Computed values

Crystal	Space group	System	Functional	Remark	Result	experimental value
monoclinic CdFe₁₅TiGe₇O₃₂	Cm	-	r²SCAN+U	-	net magnetization 0.00 μB per atom	-
tetragonal Li₂MgNiAs₂	I-42d	-	r²SCAN+rVV10	-	E_f -0.53 eV per atom	-
cubic BaAuSb	F-43m	-	r²SCANh	-	volume 32.1 Å³/atom	BaAuSb (P63/mmc): volume 30.26 Å³/atom (293 K, diffraction)
rhombohedral ordered Sr₀.₅Ca₀.₅S	R-3m	-	r²SCAN+rVV10	-	density 3.19 g/cm3; energy above the convex hull of competing phases 13 meV per atom; cohesive energy Ec 5.05 eV per atom	-
tetragonal TlGa₂AlAs₄	I-4	-	HSE06	-	volume 24.5 Å³/atom	-
tetragonal BiMgTaO₆	P4₂nm	-	r²SCAN+rVV10	-	E_f -2.29 eV per atom	-
scheelite-type CaMoO4	I41/a	-	r2SCAN	-	bulk modulus 84 GPa	bulk modulus 81 GPa (powellite, single crystal, 298 K, adiabatic)
trigonal Lu₂Zn₆Th₂O₆S₇(11-20)	P3m1	-	r2SCAN	-	surface energy 0.72 J m-2	-
tetragonal Nd₄Si₂O₇S₃	I4₁/amd	-	r2SCAN	-	density 5.50 g/cm3; energy above the convex hull of competing phases -21 meV per atom	-
rhombohedral thallium hexafluorogermanate	R-3m	-	r2SCAN	-	E_f -2.46 eV per atom	-
PbTa7O19	C2	-	r2SCAN	-	volume 12.6 Å³/atom	-
orthorhombic LaYSe₃	Pnma	non-spin-polarized	r²SCAN+rVV10	-	volume 26.1 Å³/atom	-
monoclinic Ag₂BiCu₄O₈	P2/m	-	r2SCAN	-	volume 12.9 Å³/atom	-
monoclinic La₄IrO₇(20-1)	C2/m	-	r2SCAN	-	E_vac − EF 3.45 eV	-
tetragonal Sc₄O₅(101)	I4/m	-	r2SCAN	-	surface energy 1.50 J m-2	-
orthorhombic Al₂WO₆(011)	Pnma	-	r2SCAN	-	surface energy 1.01 J m-2	-
orthorhombic BaCuScS₃	Cmcm	-	r2SCAN	-	E_f -1.89 eV per atom	-
tetragonal Ti₂Co₂GeTe	P-4m2	-	DD-r²SCANH with spin-orbit coupling	-	calculated bandgap energy 1.36 eV	-
hexagonal Ti₅AlB₈	P6₃/mmc	-	r2SCAN	-	density 4.29 g/cm3; cohesive energy Ec 6.48 eV per atom; total DOS at the Fermi energy 0.226 per eV per atom	-
tetragonal LiBa₂YH₄O₂(101)	I4/mmm	-	r2SCAN	-	surface energy 0.33 J m-2	-
BaZn2O3	Immm	-	r2SCAN	-	net magnetization 0.00 μB per atom	-
pyrochlore scandium disilicate	Fd-3m	-	r2SCAN	-	ε∞ (r2SCAN) 4.11	-
hexagonal calcium oxide	P6₃/mmc	-	r2SCAN	-	calculated smallest direct gap 4.28 eV	CaO (phase not stated): smallest direct gap 6.88 eV (2 K, at X)
orthorhombic Nd₃Ni₄As₄	Immm	-	r2SCAN	-	density 8.04 g/cm3; energy above the convex hull of competing phases 33 meV per atom; total DOS at the Fermi energy 0.39 per eV per atom	-
rhombohedral ordered Mg₀.₅Hg₀.₅Te(01-15)	R-3m	-	r²SCAN+rVV10	perhaps lowered by a distortion	surface energy 0.26 J m-2	-
Gd8V7O24	P-1	-	r2SCAN	-	shear modulus of elasticity 79 GPa; Young's modulus E 205 GPa	-
TaNi5PoSe	Cmmm	(010) surface, no spin	r²SCAN+rVV10	-	E_vac − EF 4.06 eV	-
trigonal MgNi₂Au₁₃CdIn	P3	-	r2SCAN	-	shear modulus of elasticity 26 GPa; Young's modulus E 72 GPa	-
monoclinic Tl₆Cd₂Br₃Cl₇(001)	Pm	-	r²SCAN+rVV10	-	surface energy 0.23 J m-2	-
ilmenite-type zinc metasilicate	R-3	-	r2SCAN	-	volume 9.0 Å³/atom	ZnSiO3 (C2/c): volume 11.05 Å³/atom (diffraction)
monoclinic hafnium triselenide	P2₁/m	-	rev-vdW-DF2	-	net magnetization 0.00 μB per atom	-
K12Cd5BeTe11	P1	-	r²SCAN+rVV10	-	volume 37.3 Å³/atom	-